Calculated properties

Calculations on Mg2CuAgAl2 [C2/m, no. 12] with AM05 yield a volume of 17 Å^3/atom.
Calculations on MgGa2Te4 [P-42m] with PET-OMat-S (machine-learned potential) yield a volume of 33 Å^3/atom.
With SevenNet-l3i5+D3(BJ) (machine-learned potential), we obtain for In6NP4As [R3, no. 146] ((0001) in-plane biaxial strain of +1%) a volume of 24 Å^3/atom.
With DFT-LDA, we obtain for zinc-blende aluminium arsenide [F-43m, no. 216] a volume of 22 Å^3/atom. Measurements on it find a volume of 22.67 Å³/atom (diffraction).
Calculations on Ti2AgAu5 [Cmmm, no. 65] with hybrid DFT (HSE06) yield a volume of 17 Å^3/atom.
With DFT (PBEsol), we obtain for HfCu2 [P6/mmm] (+0.75% biaxial strain in the (0001) plane) a volume of 15 Å^3/atom.
Calculations on LaNiGe3 [I4mm, no. 107] with mBEEF yield a volume of 18 Å^3/atom.
With r2SCAN+rVV10, we obtain for CaInN [P4/nmm] a volume of 18 Å^3/atom.
Calculations on Cs2PdTe2 [Immm] with DFT (PBEsol) yield a volume of 37 Å^3/atom.
Calculations on Ba4Zn2As3P [Cm] with MACE-MPA-0 (machine-learned potential) yield a volume of 31 Å^3/atom.
With optB88-vdW, we obtain for VW2 [P-3m1] a volume of 15 Å^3/atom.
Calculations on GeC [Imm2] with DFT-LDA yield a volume of 12 Å^3/atom.
Calculations on ordered GaP0.25As0.5Sb0.25 [Pmm2, no. 25] with MS1 yield a volume of 24 Å^3/atom.
Calculations on CoCuPd8 [Cmmm] (at 6 GPa) with SevenNet-0 (machine-learned potential) yield a volume of 14 Å^3/atom.
Calculations on TiCu4ZnAl2 [P4/mmm, no. 123] with DFT (PBEsol) yield a volume of 13 Å^3/atom.
Calculations on Ti2TaMoNb2C6 [C2, no. 5] ((001) in-plane biaxial strain of -1.5%) with hybrid DFT (HSE06) yield a volume of 10 Å^3/atom.
With PET-OMat-S (machine-learned potential), we obtain for TiPdAuIn [F-43m, no. 216] a volume of 18 Å^3/atom.
With PET-MAD-S 1.6 (machine-learned potential), we obtain for ordered Sr0.5Ca0.5Br [R-3m, no. 166] a volume of 41 Å^3/atom.
With hybrid DFT (HSE06), we obtain for ScAuTe2 [R-3m] a volume of 33 Å^3/atom.
Calculations on ordered NaIn0.5Ga0.5H2 [Amm2, no. 38] with hybrid DFT (HSE06) yield a volume of 17 Å^3/atom.
With MACE-MPA-0 (machine-learned potential), we obtain for ordered Sn0.5Ge0.5S0.25Se0.75 [R3m, no. 160] (uniaxially strained by +1.5% along [11-20]) (remark: doubtful: it relaxed to a cell whose proportions differ from the given one's by over 8%) a volume of 25 Å^3/atom.
With DFT-LDA, we obtain for HfPdCuGa2 [I-4m2, no. 119] a volume of 15 Å^3/atom.
With DFT-LDA, we obtain for MgZn2O3 [I-4m2] (+1% biaxial strain in the (001) plane) a volume of 11 Å^3/atom.
Calculations on MgIn2SnN4 [I-42m, no. 121] with TM yield a volume of 15 Å^3/atom.
With PET-OMAD-S (machine-learned potential), we obtain for RhPt [R-3m] a volume of 14 Å^3/atom.
With hybrid DFT (HSE06), we obtain for Ti5NbC3N3 [P3m1, no. 156] a volume of 10 Å^3/atom.
With DFT (PBEsol), we obtain for ordered Al0.5Ga0.5N [R3m, no. 160] ((0001) in-plane biaxial strain of -1.6%) a volume of 11 Å^3/atom.
Calculations on AlB3PAs3 [Pm] with PET-OMat-S (machine-learned potential) yield a volume of 16 Å^3/atom.
With BEEF-vdW, we obtain for Pt5Se6Te4 [P3m1] a volume of 24 Å^3/atom.
Calculations on Na3Ag3Sb2 [R-3m, no. 166] with MS2 yield a volume of 25 Å^3/atom.
With SevenNet-l3i5 (machine-learned potential), we obtain for Ag2CuSnS4 [I-4, no. 82] a volume of 23 Å^3/atom.
Calculations on Ta2GaC [R-3m] with PET-MAD-S 1.6 (machine-learned potential) yield a volume of 14 Å^3/atom.